Computed values

MgY2ScAs (space group P4/mmm)
functional: HISS
calculated band gap: 0.00 eV

NbOI3 (space group C2/m)
functional: r²SCAN+D3(BJ)-ATM
remark: doubtful: it includes the strain energy of another functional's geometry
formation energy: -1.41 eV per atom

SrCuSb (space group P-6m2)
functional: DFT-LDA
density of states within about 0.2 eV of the Fermi level: 0.280 states/eV per atom
mean Fermi velocity: 3.840 10⁵ m/s
shear modulus (Hill average): 36.61 GPa
Young's modulus (Hill average): 91.44 GPa
elastic constant C11: 135.3 GPa
elastic constant C12: 54.53 GPa
experiment: SrCuSb (P63/mmc): shear modulus = 35 GPa (polycrystal, 99% dense, 295 K, sing-around ultrasonics), Young's modulus = 85 GPa (polycrystal, 99% dense, 295 K, sing-around ultrasonics)

TiIrBi (space group F-43m)
functional: WC
lowest optical phonon at the zone centre (negative if imaginary): 164.1 cm⁻¹

Y2CF2 (space group P-3m1)
functional: DFT (PBEsol)
lowest optical phonon at the zone centre (negative if imaginary): 139.7 cm⁻¹

BaW2Se6 (space group C2/m)
functional: HISS+SOC
elastic Debye temperature: 168.2 K

KLi4NBr2 (space group R-3m)
functional: r²SCAN+D4
electron effective mass: 0.40 electron masses

MgHgZn3Te5 (space group R3m)
functional: DFT (PBEsol)
volume: 30.2 Å³ per atom

Ti4RuPd (space group P4/mmm), -3% (001) biaxial strain
functional: hybrid DFT (HSE06)
calculated band gap: 0.00 eV

WIr2Ga (space group P4/mmm)
functional: PET-OMat-S (machine-learned potential)
shear modulus (Hill average): 114.9 GPa
Young's modulus (Hill average): 299.5 GPa
elastic constant C11: 491.8 GPa
elastic constant C12: 127.0 GPa
elastic constant C13: 176.0 GPa
elastic constant C33: 356.2 GPa

PtAg3 (space group P4/mmm)
functional: DFT (r2SCAN)
elastic Debye temperature: 225.9 K

HfTeHBr (space group Cm)
functional: r²SCAN+D3(BJ)
calculated band gap: 1.79 eV

Cu2FeI4 (space group I-42m)
functional: HSE03
largest spin moment on one atom: 3.639 μB

ZrRuNiMg (space group F-43m)
functional: hybrid DFT (HSE06)
density of states within about 0.2 eV of the Fermi level: 0.205 states/eV per atom
mean Fermi velocity: 4.657 10⁵ m/s
shear modulus (Hill average): 73.25 GPa
Young's modulus (Hill average): 189.0 GPa
elastic constant C11: 239.2 GPa
elastic constant C12: 105.4 GPa

In7Sn2 (space group P-31m), +1.6% biaxial strain in the (11-20) plane
functional: DFT (PBEsol)
density of states within about 0.2 eV of the Fermi level: 0.449 states/eV per atom
energy relative to the unstrained cell: 2.988 meV/atom
mean in-plane stress, positive in tension: 1.274 GPa

9R perovskite BaSiO3, +2.4% (11-20) biaxial strain, out-of-plane dimension fixed
functional: DFT (r2SCAN)
mean distance to the nearest neighbour: 2.025 Å
shortest distance from Si to its first shell of neighbours: 1.804 Å
longest distance from Si to its first shell of neighbours: 1.926 Å

Au2AgZn (space group Pm)
functional: BEEF-vdW
remark: doubtful
mean Fermi velocity: 10.28 10⁵ m/s

Rb2Ca2AsSb (space group P4mm)
functional: DFT (PBEsol)
elastic constant C33: 32.52 GPa
elastic constant C44: 6.90 GPa
Poisson's ratio (Hill average): 0.277
longitudinal speed of sound in a polycrystal: 3.223 km/s
transverse speed of sound in a polycrystal: 1.791 km/s
elastic Debye temperature: 178.3 K

NbRh2 (space group Cmcm)
functional: DFT (PBEsol)
volume: 14.7 Å³ per atom

HgAlSCl (space group P3m1)
functional: PET-MAD-S 1.6+D3(BJ) (machine-learned potential)
lowest optical phonon at the zone centre (negative if imaginary): 25.01 cm⁻¹

Ag2CS3 (space group P21/m)
functional: rVV10
remark: without LO-TO splitting
highest zone-center phonon: 874 cm⁻¹

CaMgLaAg (space group P4mm)
functional: hybrid DFT (HSE06)
remark: without LO-TO splitting
highest zone-center phonon: 196 cm⁻¹

SrNbO3 (space group R-3c)
functional: HISS
calculated band gap: 0.00 eV

Ag2InGaSe2Te2 (space group C2)
functional: PET-MAD-S 1.6 (machine-learned potential)
remark: without LO-TO splitting
highest zone-center phonon: 218 cm⁻¹